Calculated properties

Crystal, Space group, lab value, Theory, Remark, Result
tetragonal LiAgO, #139, -, PBE, -, theoretical minimum direct band gap 1.68 eV
monoclinic K4Cu4AlF15, #6, -, HSE06, -, theoretical minimum direct band gap 4.61 eV; theoretical density 3.63 g/cm^3
rhombohedral CoBO3, #167, -, PBE, -, theoretical minimum direct band gap 0.57 eV
tetragonal KAlTe2, #140, -, HSE06, -, theoretical minimum direct band gap 2.57 eV
tetragonal MgMnFeF6, #113, -, r2SCAN+U, -, theoretical minimum direct band gap 3.23 eV
monoclinic PrCuSe2, #14, -, r2SCANh, 4f levels left out, theoretical minimum direct band gap 1.66 eV
RbCrI3, P-1, -, r2SCAN+rVV10, -, theoretical minimum direct band gap 1.19 eV
trigonal LiSr2NI2, #164, -, HSE06, -, theoretical minimum direct band gap 3.08 eV
LiMo2S4F, P-3m1, -, HSE06, -, theoretical minimum direct band gap 2.10 eV
BaTiS3, P63mc, "BaTiS3 (hexagonal room-temperature phase, P63cm): band gap = 0.3 eV (300 K, scanning tunnelling spectroscopy)", HSE06, -, theoretical minimum direct band gap 0.63 eV
tetragonal thorium oxysulfide, #129, "band gap = 2.22 eV (single crystal, single-crystal optical absorption)", HSE06, -, theoretical minimum direct band gap 2.05 eV
InSnTe, P-3m1, -, HSE06, -, theoretical minimum direct band gap 0.46 eV